DFT results

1. TlPbBr3 in Pm-3m, #221: MACE-MPA-0 (machine-learned potential) volume 42.6 Å3/atom
2. SrGaAlTe4 in I222, #23: DFT-PBE volume 33.9 Å3/atom
3. ZrV3O8 in C2/m, -2% uniaxial strain along [010]: PET-OMat-S (machine-learned potential) volume 10.9 Å3/atom
4. monoclinic ZrO2 in P21/c: PET-OMat-S (machine-learned potential) volume 12.0 Å3/atom; vs measured: volume = 11.70 Å³/atom (diffraction)
5. ScGe2SbS5 in P3m1: DFT (LDA) volume 20.0 Å3/atom
6. ordered NiGe0.5Si0.5 in P21/m, #11: DFT-PBEsol volume 12.5 Å3/atom
7. cubic scandium(III) nitride: revPBE volume 11.6 Å3/atom; vs measured: volume = 11.39 Å³/atom (diffraction)
8. NbMoS4 in P-6m2, #187, uniaxial strain ε = +0.5% along [1-100]: PBE+D3(BJ) volume 18.0 Å3/atom
9. In4PAs2Sb in P3m1: optB88-vdW volume 30.8 Å3/atom
10. ZrSnSSe3 in P3m1, #156, (0001) biaxial strain, ε = +1%: CHGNet 0.3.0+D3(BJ) (machine-learned potential) volume 24.0 Å3/atom
11. laffittite (AgHgAsS3), (001) biaxial strain, ε = -1%: PET-OMat-S (machine-learned potential) volume 23.4 Å3/atom; vs measured: unstrained AgHgAsS3 (Cc): volume = 21.86 Å³/atom (diffraction)
12. Mo3Ru3P2 in Pm, at 6 GPa: DFT (LDA) volume 13.5 Å3/atom
13. diamond cubic elemental tin: rev-vdW-DF2 volume 36.1 Å3/atom; vs measured: volume = 34.19 Å³/atom (diffraction)
14. In3P2As in P3m1: GFN1-xTB (tight binding) volume 27.0 Å3/atom
15. Cd4ZnTe5 in R3m: PET-MAD-S 1.6 (machine-learned potential) volume 33.8 Å3/atom
16. PtPdNi2Si4 in Pm, #6: DFT-PBE volume 13.8 Å3/atom